PET-OMAD-S (machine-learned potential) predicts that NiSbSn (R-3m) (-1.5% biaxial strain in the (0001) plane) has a V/N of 20.4 Å^3/atom.

MACE-MPA-0 (machine-learned potential) gives Er1 Ni1 O2 (R-3m, No. 166) (remark: not the ground state) a lowest optical-branch frequency at the BZ center (negative for an imaginary mode) of 91.27 cm^-1.

WC gives Co8 Ga2 In1 Ti2 Zn3 (I4/mmm, No. 139) (on the lattice of Ti2Rh8Zn3InGa2) a density of states within about 0.4 eV of the Fermi energy of 0.754 states/eV per atom.

Measurements on KNbO3 (P4mm) find a volume of 12.98 Å³/atom (diffraction). hybrid DFT (HSE06) gives rhombohedral potassium niobium oxide (R3m, No. 160) a V/N of 13.0 Å^3/atom.

hybrid DFT (HSE06) gives Cs2InBiBr6 (Fm-3m) a V/N of 42.2 Å^3/atom.

DFT (PBEsol) predicts that Mg1 O6 Sc2 Zr1 (R3, No. 146) has a lowest optical-branch frequency at the BZ center (negative for an imaginary mode) of 192.8 cm^-1, a ⟨ε_∞⟩ of 4.515, a zero-frequency electronic refractive index (directional average) of 2.125 and a double refraction (n_e − n_o) of -0.074.

SCAN predicts that Pb2Hg2S3Te (Pmmm) has a density of states within about 0.2 eV of the Fermi energy of 0.282 states/eV per atom.

TASK predicts that Mo1 Na3 O4 (I-42m, No. 121) has a magnetic moment per atom of 0.12 μ_B/atom.

r²SCAN+D3(BJ) gives S7 Sb2 (P-1, No. 2) (-3% biaxial strain in the (001) plane) a lattice parameter a of 6.437 angstrom, a cell parameter along the b axis of 6.453 angstrom, a lattice parameter c of 11.06 angstrom, a ρ_calc of 3.427 g/cc, a mean distance to the closest neighbouring atom of 2.252 angstrom and a minimum distance from Sb to its nearest neighbors of 2.356 angstrom.

hybrid DFT (HSE06) predicts that Ca4Sn2S3O5 (Pm) has a V/N of 17.4 Å^3/atom.

Measurements on Mg0.5Zn0.5O (alloy) find a band gap of 4.5 eV (film, metastable solid solution). DFT (r2SCAN) gives Mg1 O2 Zn1 (Cm, No. 8) (-1.6% biaxial strain in the (001) plane) a calculated bandgap of 2.38 eV.

DFT (PBEsol) predicts that Co1 Fe1 In1 (P63/mmc, No. 194) has a density of states within about 0.2 eV of the Fermi energy of 0.856 states/eV per atom, a spin polarization near the Fermi level of -37.29 % and a maximum site-projected spin moment of 2.625 μB.

hybrid DFT (HSE06) predicts that Be4FeGe (F-43m) (remark: doubtful: it includes the strain energy of another functional's geometry) has a formation energy per atom of 0.15 eV atom⁻¹.

PET-OMat-S (machine-learned potential) predicts that Ag2 Ga1 Ni3 (Cmmm, No. 65) has a V/N of 13.5 Å^3/atom.

optB88-vdW predicts that WAu5 (P-62m) (remark: doubtful: it includes the strain energy of another functional's geometry) has a formation energy per atom of 0.29 eV atom⁻¹.

B3PW91 predicts that Br1 O2 U1 (Cmcm, No. 63) (+1.6% uniaxial strain along [100]) has a maximum site-projected spin moment of 1.075 μB.